{"formula": "Ba1 Pb1 S2", "sg": "Pm", "xc": "r2SCAN", "conduction-band effective mass [mₑ]": 0.33}
{"formula": "Pt1 Si2 Zr2", "sg": "P4/mbm", "xc": "r2SCAN", "density of states within about 0.2 eV of the Fermi energy [states/eV per atom]": 0.434}
{"formula": "platinum ditelluride", "sg": "P-3m1", "xc": "r2SCAN", "remark": "without LO-TO splitting", "ω_max(Γ) [cm-1]": 168}
{"formula": "MoSi2-type Ti2Pd", "sg": "I4/mmm", "case": "uniaxial strain ε = -0.75% along [100]", "xc": "HSE06", "V/N [Å³ per atom]": 15.8, "measured": "unstrained Ti2Pd (I4/mmm): volume = 16.00 Å³/atom (diffraction)"}
{"formula": "Ge2 O7 Sc1 Y1", "sg": "C2", "xc": "HSE06+BSE", "refractive index at λ = 589 nm from the Bethe–Salpeter equation": 1.973}
{"formula": "Ge4 Pd3 Pt1", "sg": "Pm", "xc": "r2SCAN", "Ge-site bond length averaged over the 6 nearest neighbours [Å]": 2.582}
{"formula": "Cd1 Mg1 Pb1 Se4 Zn1", "sg": "I-4", "xc": "r2SCAN", "remark": "without LO-TO splitting", "ω_max(Γ) [cm-1]": 266}
{"formula": "rhombohedral moly disulfide", "case": "uniaxial strain ε = -2% along [1-100]", "xc": "LDA", "theoretical E_gap [eV]": 0.71}
{"formula": "vanadium aluminium carbide MAX phase", "xc": "r2SCAN", "V/N [Å³ per atom]": 11.8}
{"formula": "V2NiSi", "sg": "P4/mmm", "xc": "HSE06", "theoretical E_gap [eV]": 0.00}
{"formula": "Pb3 Se1 Sn2 Te4", "sg": "R-3m", "case": "ε_biax = -0.8% in the (11-20) plane", "xc": "r2SCAN", "lowest optical phonon frequency at Γ (imaginary shown as negative) [cm-1]": -25.26}
{"formula": "Si3 Sn1", "sg": "Imm2", "case": "+1.6% axial strain along [001] at fixed cross-section", "xc": "GFN1-xTB (tight binding)", "strain-induced change in total energy [meV per atom]": 2.401, "tension-positive uniaxial stress [GPa]": 1.963}
{"formula": "Cr3 Hf2 Mn1", "sg": "R-3m", "case": "uniaxial strain ε = +1.2% along [11-20]", "xc": "HSE06", "remark": "without LO-TO splitting", "ω_max(Γ) [cm-1]": 350}
{"formula": "Ba3 Ra2 Se6 Sr1", "sg": "Cm", "xc": "HSE06", "E_form [eV per atom]": -2.22}
{"formula": "Li5InO4", "sg": "P2/m", "xc": "r2SCAN", "remark": "doubtful", "orientationally averaged effective hole mass (harmonic average) [mₑ]": 1.825}
{"formula": "D03 Fe3Ge", "case": "uniaxial strain ε = -2.4% along [111]", "xc": "BEEF-vdW", "density of states within about 0.2 eV of the Fermi energy [states/eV per atom]": 0.851, "⟨vF⟩ [10⁵ m/s]": 3.105, "spin polarisation near the Fermi level [%]": -23.62, "largest local spin magnetic moment μ_spin [Bohr magnetons]": 2.527, "strain-induced change in total energy [meV per atom]": 7.143, "tension-positive uniaxial stress [GPa]": -8.166, "measured": "unstrained Fe3Ge (Pm-3m): ordered moment = 2.2 μB (for Fe, magnetization and Mossbauer spectroscopy)"}